Simulation summary

formula & space group & system & measured & functional & remark & computed band gap [eV] \\
\hline
cubic Laves phase Co₂Nb & - & ε = -3.6% along [111], all other strain components zero & unstrained Co2Nb (MgCu2 type, Fd-3m): band gap 0 eV (a metal, no gap) & r2SCAN-L & - & 0.0 \\
Ni₆Pt₆CoFe & Cm, monoclinic & - & - & DFT (PBEsol) & - & 0.0 \\
Ru₅Ti₂ & R3̄m, rhombohedral & - & - & hybrid DFT (HSE06) & - & 0.0 \\
Ti2RuNi2Si5 & I4mm & I4mm order with 56% unlike pairs & - & r2SCAN+rVV10 & - & 0.0 \\
PbAu₂Ag & Cmc2₁, orthorhombic & (100) in-plane biaxial strain of -2.25% & - & N12 & - & 0.0 \\
V3Al & P4/mmm & - & V3Al (phase not stated): band gap 0 eV (a metal, no gap) & hybrid DFT (HSE06) & - & 0.0 \\
CSe₂ & P4₂/mnm, tetragonal & under 0.5 GPa pressure & - & B1WC & - & 3.1 \\
BaSrHgGe & P42/mmc & - & - & hybrid DFT (HSE06) & - & 0.0 \\
CuZnGa₂In₂O₈ & Pm, monoclinic & - & - & PBEsol+DMFT & - & 2.3 \\
FeV₂ & P3̄m1, trigonal & - & - & hybrid DFT (HSE06) & - & 0.0 \\
Zr₂HfMn₂S₈ & C2/m, monoclinic & - & - & OFR2 & - & 0.0 \\
Yb2O2S & P-3m1 & at 3 GPa & - & DFT (r2SCAN) & 4f levels left out & 3.6 \\
Mn2GeSe4 & I-42m & -2.4% uniaxial strain along [001], other dimensions held & - & hybrid DFT (HSE06) & - & 2.0 \\
PtMn₃ & Pm3̄m, cubic & uud state & PtMn3 (cubic L1_2, Pm-3m): band gap 0 eV (metallic, no gap) & DFT (PBEsol) & - & 0.0 \\
PbNa₂I₄ & Imma, orthorhombic & Imma-ordered, unlike-pair fraction 62% & - & WC & - & 1.2 \\
1T-HfSe2 & P-3m1 & -1.5% uniaxial strain along [0001] & unstrained HfSe2 (1T octahedral layered, P-3m1): band gap 1.13 eV & vdW-DF2 & - & 0.7 \\